First-principles data

crystal & space group & case & lab value & functional & remark & result \\
\hline
AgHfTi & I4mm & +1% biaxial strain in the (100) plane & - & GGA-PBEsol & - & c 11.70 Å; ρ$_{calc}$ 10.05 g/cm3; average nearest-neighbor distance 2.861 Å; shortest center-to-vertex distance in the Ag coordination polyhedron 2.839 Å; longest Ag bond length in the first coordination shell 3.101 Å; ε$_{⊥}$ (normal to the (100) plane) -0.878 % \\
AgAlNi$_{2}$ & P3m1 & -1.2% biaxial strain in the (10-10) plane & - & GGA-PBE & - & c 8.262 Å; ρ$_{calc}$ 7.774 g/cm3; average nearest-neighbor distance 2.510 Å; shortest center-to-vertex distance in the Al coordination polyhedron 2.429 Å; longest Al bond length in the first coordination shell 2.806 Å; ε$_{⊥}$ (normal to the (10$\bar{1}$0) plane) 1.216 % \\
AlC$_{2}$CdTi$_{4}$ & P$\bar{6}$m2 & +1.6% biaxial strain in the (10-10) plane & - & GGA-PBEsol & - & c 14.22 Å; ρ$_{calc}$ 5.098 g/cm3; average nearest-neighbor distance 2.308 Å; longest Cd bond length in the first coordination shell 3.099 Å; ε$_{⊥}$ (normal to the (10$\bar{1}$0) plane) -0.719 % \\
Co$_{2}$FeNi & P4/mmm & +0.5% biaxial strain in the (100) plane & - & GGA-PBEsol & - & c 3.521 Å; ρ$_{calc}$ 9.100 g/cm3; average nearest-neighbor distance 2.454 Å; shortest center-to-vertex distance in the Co coordination polyhedron 2.454 Å; longest Co bond length in the first coordination shell 2.479 Å; ε$_{⊥}$ (normal to the (100) plane) -0.630 % \\
ordered Ge$_{0.75}$Si$_{0.25}$O$_{2}$ & R$\bar{3}$ & -1% biaxial strain in the (10-10) plane & - & r²SCAN & - & c 8.066 Å; ρ$_{calc}$ 6.320 g/cm3; average nearest-neighbor distance 1.836 Å; shortest center-to-vertex distance in the Ge coordination polyhedron 1.872 Å; longest Ge bond length in the first coordination shell 1.951 Å; ε$_{⊥}$ (normal to the (10$\bar{1}$0) plane) 0.609 % \\
HfO$_{6}$PbSrTi & I$\bar{4}$ & +1% biaxial strain in the (100) plane & - & GGA-PBEsol & - & c 8.143 Å; ρ$_{calc}$ 7.961 g/cm3; average nearest-neighbor distance 2.097 Å; shortest center-to-vertex distance in the O coordination polyhedron 1.952 Å; longest O bond length in the first coordination shell 2.116 Å; ε$_{⊥}$ (normal to the (100) plane) -0.838 % \\
ordered Ge$_{0.1}$Si$_{0.9}$ & R3m & -2% uniaxial strain along [1-100] & - & GGA-PBE & - & c 47.70 Å; ρ$_{calc}$ 2.639 g/cm3; average nearest-neighbor distance 2.355 Å; shortest center-to-vertex distance in the Ge coordination polyhedron 2.373 Å; longest Ge bond length in the first coordination shell 2.421 Å; mean strain normal to the load axis 0.416 % \\
GaMgO$_{4}$Sc & R3m & +3% biaxial strain in the (10-10) plane & - & GGA-PBE & - & c 26.09 Å; ρ$_{calc}$ 4.020 g/cm3; average nearest-neighbor distance 2.002 Å; shortest center-to-vertex distance in the O coordination polyhedron 1.918 Å; longest O bond length in the first coordination shell 2.213 Å; ε$_{⊥}$ (normal to the (10$\bar{1}$0) plane) -2.698 % \\
AuCu$_{2}$In$_{2}$ & P3m1 & +1% biaxial strain in the (10-10) plane & - & GGA-PBEsol & - & c 5.333 Å; ρ$_{calc}$ 10.42 g/cm3; average nearest-neighbor distance 2.601 Å; shortest center-to-vertex distance in the In coordination polyhedron 2.528 Å; longest In bond length in the first coordination shell 2.988 Å; ε$_{⊥}$ (normal to the (10$\bar{1}$0) plane) -1.099 % \\
Pb2ZrTiO6 & I4mm & - & - & GGA-PBE & doubtful & c 8.661 Å \\
O$_{3}$TiV & R$\bar{3}$ & +2% biaxial strain in the (11-20) plane & - & GGA-PBE & - & c 14.34 Å; ρ$_{calc}$ 4.614 g/cm3; average nearest-neighbor distance 1.963 Å; shortest center-to-vertex distance in the V coordination polyhedron 2.067 Å; longest V bond length in the first coordination shell 2.102 Å; ε$_{⊥}$ (normal to the (11$\bar{2}$0) plane) -1.998 % \\
HgSbZn & P4/nmm & - & - & r²SCAN & doubtful & c 10.40 Å \\
2H-CuO$_{2}$Sc & P6$_{3}$/mmc & at 3 GPa & CuO2Sc (P63/mmc) at ambient pressure: a = 3.219, c = 11.404 Å (300 K, diffraction) & GGA-PBE & doubtful & c 11.46 Å \\
Bi$_{3}$In$_{5}$ & I4/mcm & +1.5% uniaxial strain along [110] & unstrained Bi3In5 (tetragonal, I4/mcm): a = 8.544, c = 12.68 Å & GGA-PBE & doubtful & c 13.21 Å \\
HgZn4S5 & R3m & +0.5% uniaxial strain along [1-100] & - & GGA-PBEsol & - & c 47.61 Å; ρ$_{calc}$ 5.064 g/cm3; average nearest-neighbor distance 2.336 Å; shortest center-to-vertex distance in the Zn coordination polyhedron 2.305 Å; longest Zn bond length in the first coordination shell 2.348 Å; mean strain normal to the load axis -0.155 % \\
Y2PCl3 & P4/mmm & -0.75% biaxial strain in the (100) plane & - & GGA-PBEsol & - & c 5.191 Å; ρ$_{calc}$ 3.388 g/cm3; average nearest-neighbor distance 2.635 Å; shortest center-to-vertex distance in the Y coordination polyhedron 2.596 Å; longest Y bond length in the first coordination shell 2.739 Å; ε$_{⊥}$ (normal to the (100) plane) 0.138 % \\